- triclinic BeCd$_{3}$Zn$_{2}$Te$_{6}$ (space group P1, No. 1), lithium-on-zinc substitution (Li$_{\mathrm{Zn}}$) (site 1 of 2), on 1 of 4 sublattice sites: hybrid DFT (HSE06) calculated max. energy gap near E$_{F}$ 1.983 eV, calculated E$_{LUMO}$ − E$_{HOMO}$ 0.000 eV
- orthorhombic AgNCO (space group Cmcm, No. 63): CAM-B3LYP calculated max. energy gap near E$_{F}$ 6.481 eV, calculated E$_{LUMO}$ − E$_{HOMO}$ 6.481 eV [measured: optical gap 4.0 eV (optical)]
- tetragonal Sc$_{2}$GaAl$_{3}$N$_{6}$ (space group P4mm, No. 99), cobalt-on-aluminum substitution (Co$_{\mathrm{Al}}$) (site 3 of 3), on 1 of 12 sublattice sites: hybrid DFT (HSE06) calculated max. energy gap near E$_{F}$ 1.875 eV, calculated E$_{LUMO}$ − E$_{HOMO}$ 1.875 eV
- chalcopyrite AgInS2 (space group I-42d), Zr substituting for In, 12.5% Zr: hybrid DFT (HSE06) (remark: doubtful: the moment doesn't fit the electron count, so bands are partly filled on this k-mesh) calculated max. energy gap near E$_{F}$ 1.653 eV, calculated E$_{LUMO}$ − E$_{HOMO}$ 0.000 eV, net μ$_{spin}$ per cell 0.750 μB, maximum atom-resolved spin moment 0.369 μB [measured: undoped AgInS2 (chalcopyrite, I-42d): band gap 1.9 eV (298 K, low-temperature form)]
- orthorhombic K$_{2}$CuVS$_{4}$ (space group Fddd, No. 70): hybrid DFT (HSE06) calculated max. energy gap near E$_{F}$ 2.356 eV, calculated E$_{LUMO}$ − E$_{HOMO}$ 2.356 eV
- cubic PdTl$_{2}$F$_{6}$ (space group Fm$\bar{3}$m, No. 225), tin-on-thallium substitution (Sn$_{\mathrm{Tl}}$), on 1 of 8 sublattice sites: DFT (LDA) calculated max. energy gap near E$_{F}$ 0.651 eV, calculated E$_{LUMO}$ − E$_{HOMO}$ 0.315 eV
- K2SnTeO6 (space group R3): r²SCANh calculated max. energy gap near E$_{F}$ 4.236 eV, calculated E$_{LUMO}$ − E$_{HOMO}$ 4.236 eV
- orthorhombic Sr$_{2}$SnO$_{4}$ (space group Cmce, No. 64), lead-on-strontium substitution (Pb$_{\mathrm{Sr}}$), on 1 of 8 sublattice sites: DFT-PBEsol calculated max. energy gap near E$_{F}$ 2.772 eV, calculated E$_{LUMO}$ − E$_{HOMO}$ 2.772 eV [measured: undoped Sr2SnO4 (Cmce): optical gap 4.6 eV (roughly, at an unstated temperature, by optical absorption)]